Calculated properties

compound  symmetry  case  method  remark  calculated E$_g$ [eV]  measured
ordered Hf$_{0.5}$Zr$_{0.5}$O$_2$  P-4m2, tetragonal  under biaxial strain of +1.5% in the (001) plane, other dimensions fixed  TPSS  -  4.3  -
SSeZr  -  nanosheet  PBE  -  0.7  -
ordered BiTe$_{0.5}$Se$_{0.5}$  P3m1, trigonal  -1.5% uniaxial strain parallel to [1-100]  GW (G0W0@PBE)  doubtful: the step to a band edge, which was taken from another method's bands, may not hold here  0.4  -
NaCl-type SeSr  -  +3% isotropic strain within the (001) plane  WC  -  2.1  unstrained SeSr (NaCl type, Fm-3m): optical gap 3.73 eV (300 K, absorption edge)
ordered W$_{0.5}$Mo$_{0.5}$S$_{0.75}$Te$_{1.25}$  Pm, monoclinic  -  rev-vdW-DF2  -  0.3  -
ordered W$_{0.5}$Mo$_{0.5}$O$_3$  Pmm2, orthorhombic  +1.5% uniaxial strain parallel to [001]  LDA  doubtful: the gap is so narrow that the bands may be crossed or inverted  0.0  -
AuFePt$_2$  P4/mmm, tetragonal  -  rSCAN  not the ground state  0.0  -
rocksalt FNa  Fm-3m, cubic  external pressure of 3 GPa  GW (G0W0@PBE)  -  11.3  FNa (NaCl structure, Fm-3m) at ambient pressure: band gap 11.6 eV
ordered Ge$_{0.5}$Si$_{0.5}$C  P6$_3$mc, hexagonal  -  B3LYP  -  3.9  -
Se$_4$SnZr  P-4m2, tetragonal  -  HSEsol  -  0.0  -
Cd5S4Te  I-4m2  -  PBEsol  -  0.4  CdS0.8Te0.2 (alloy): optical gap 2.0 eV (film, direct allowed transition, Tauc plot)
1T-HfS2  P-3m1  -  LDA+SOC  -  0.6  band gap 1.9 eV
CeYCo<sub>4</sub>Si<sub>4</sub>  C2/m  ε<sub>biax</sub> = +1% in the (001) plane  LDA  -  0.0  -
CoPd  R-3m  -1.5% biaxial strain in the (10-10) plane  PBE  -  0.0  unstrained Pd0.5Co0.5 (alloy): band gap 0 eV (metallic, no gap)
sylvanite (AgAuTe$_4$)  -  -4.5% isotropic strain within the (100) plane  PBE+D3  -  0.0  unstrained AgAuTe4 (P2/c): band gap 0 eV (metallic, no gap)
O$_2$Ti  Pca2$_1$, orthorhombic  external pressure of 7.5 GPa  PBEsol  -  2.2  O2Ti (anatase, I41/amd) at ambient pressure: band gap 3.2 eV